Calculated properties

PET-MAD-S 1.6+D3(BJ) (machine-learned potential) run on trigonal In2Ga3YN6 (P3m1), +0.75% (0001) biaxial strain finished: strain energy per atom = 1.296 meV/atom, mean in-plane normal stress in the tension-positive convention = 1.985 GPa
LAK run on rhombohedral NaYbS2 (R-3m), +2% strain along the [0001] axis, no transverse cell relaxation (remark: 4f levels left out) finished: strain energy per atom = 3.081 meV/atom, uniaxial stress (tension positive) = 1.698 GPa
MACE-MPA-0 (machine-learned potential) run on wurtzite InAs (P63mc) (remark: without LO-TO splitting) finished: highest phonon wavenumber at q = 0 (without LO–TO splitting) = 206 cm-1 [measured: InAs (P63mc): highest zone-centre phonon 217.2 cm⁻¹ (nanostructure, 78 K, Raman scattering)]
PBEsol run on monoclinic Cd4HfSnO8 (P2/m), external pressure of 2.5 GPa finished: calculated lowest direct band-gap energy E_dir = 0.889 eV
PBEsol run on monoclinic Sn3Ge (C2/m), +1.5% uniaxial strain parallel to [100] finished: distance from tin to the furthest atom in its first coordination sphere = 3.125 angstrom, mean transverse normal strain = -0.484 %
WC run on rhombohedral ScInN2 (R-3m), +2% (10-10) biaxial strain finished: calculated lowest direct band-gap energy E_dir = 1.915 eV
PET-OMAD-S (machine-learned potential) run on rhombohedral Cd2Mg3S3Se2 (R3m) finished: ΔEf = -1.0 eV/atom
revPBE run on BaAl2Te4 (I422) finished: lowest optical phonon frequency at Γ (imaginary shown as negative) = 28.96 cm-1
PET-MAD-S 1.6 (machine-learned potential) run on trigonal MgGeN2 (P3m1) finished: ΔEf = -0.5 eV/atom
PBEsol run on orthorhombic CaSrSn2O6 (Amm2) (remark: doubtful) finished: harmonic average of the effective mass of holes over crystal directions = 1.332 m0
WC run on monoclinic InGa3N2As2 (Pm), +0.75% (001) biaxial strain finished: density of states within about 0.2 eV of the Fermi energy = 0.108 states/eV per atom, strain energy per atom = 1.091 meV/atom, mean in-plane normal stress in the tension-positive convention = 1.279 GPa
PET-OMAD-S+D3(BJ) (machine-learned potential) run on trigonal Cd2AsCl (P3m1) finished: K0 = 31 GPa